We ran GGA-PBE on 3C-SiC (at 6 GPa) and found that its directionally averaged hole effective mass (harmonic mean) is 0.500 mₑ. In the lab, SiC (3C, F-43m) at ambient pressure shows a hole mass of 0.45 m_e.
We ran mBJ on O4 Si1 Sn1 (space group I-4) (remark: doubtful) and found that its directionally averaged hole effective mass (harmonic mean) is 7.001 mₑ.
We ran LAK on Br4 K2 Pt1 (space group P4/mmm) (-2% biaxial strain in the (001) plane) (remark: doubtful) and found that its directionally averaged hole effective mass (harmonic mean) is 3.306 mₑ.
We ran r²SCAN on zinc-blende SnC (space group F-43m) and found that its directionally averaged hole effective mass (harmonic mean) is 0.180 mₑ.
We ran GGA-PBEsol on Al1 B2 N2 P1 (space group I-4m2) (+2.4% biaxial strain in the (001) plane) and found that its directionally averaged hole effective mass (harmonic mean) is 0.398 mₑ, its Hill shear modulus is 154.9 GPa, its E<sub>Hill</sub> is 366.4 GPa, its c<sub>11</sub> is 419.1 GPa and its c<sub>12</sub> is 25.52 GPa.
We ran GGA-PBE on Al4 As1 Sb3 (space group R3m) and found that its directionally averaged hole effective mass (harmonic mean) is 0.170 mₑ, its Hill shear modulus is 31.59 GPa, its E<sub>Hill</sub> is 78.90 GPa, its c<sub>11</sub> is 98.92 GPa and its c<sub>12</sub> is 31.00 GPa.
We ran WC on Be2 Ca1 P2 (space group P-3m1) and found that its directionally averaged hole effective mass (harmonic mean) is 0.264 mₑ.
When Al2 Ga1 N4 Sc1 (space group R-3m) is calculated with GGA-PBEsol, the directionally averaged hole effective mass (harmonic mean) is 0.703 mₑ.
When cubic ZrOS is calculated with GGA-PBEsol, the directionally averaged hole effective mass (harmonic mean) is 0.627 mₑ, the Hill shear modulus is 54.61 GPa, the E<sub>Hill</sub> is 145.4 GPa, the c<sub>11</sub> is 211.2 GPa and the c<sub>12</sub> is 110.2 GPa.
When Al1 Ga1 P2 (space group R3m) (on the lattice of InAlP2) is calculated with GGA-PBEsol, the directionally averaged hole effective mass (harmonic mean) is 0.207 mₑ.
When H1 Na1 (space group Fm-3m) is calculated with GGA-PBEsol, the directionally averaged hole effective mass (harmonic mean) is 1.409 mₑ, the Hill shear modulus is 20.39 GPa, the E<sub>Hill</sub> is 47.69 GPa, the c<sub>11</sub> is 47.49 GPa, the c<sub>12</sub> is 12.35 GPa and the c<sub>44</sub> is 22.51 GPa.
When cubic GaP (+1.2% biaxial strain in the (001) plane) is calculated with revPBE, the directionally averaged hole effective mass (harmonic mean) is 0.213 mₑ. When unstrained GaP (F-43m) is measured, the hole mass is 0.5 m_e (mean value).
When reidite (ZrSiO<sub>4</sub>) is calculated with GGA-PBEsol, the directionally averaged hole effective mass (harmonic mean) is 1.467 mₑ, the Hill shear modulus is 110.0 GPa, the E<sub>Hill</sub> is 286.8 GPa, the c<sub>11</sub> is 436.9 GPa and the c<sub>12</sub> is 193.2 GPa. Experimentally, ZrSiO4 (zircon, I41/amd) has a shear modulus of 98.5 GPa (293 K, resonant ultrasound spectroscopy) and a Young's modulus of 230 GPa (298 K, approximate).
When F6 Na1 Sb1 (space group Fm-3m) (+3% uniaxial strain along [111], other dimensions held) is calculated with r²SCAN (remark: doubtful), the directionally averaged hole effective mass (harmonic mean) is 5.193 mₑ.
When fluorite CdF<sub>2</sub> is calculated with WC, the directionally averaged hole effective mass (harmonic mean) is 2.696 mₑ.
We ran rVV10 on cubic GaAs (remark: doubtful: the gap is so narrow that the bands may be inverted) and found that its directionally averaged hole effective mass (harmonic mean) is 0.039 mₑ. When GaAs (F-43m) is measured, the hole mass is 0.5 m_e (zinc blende).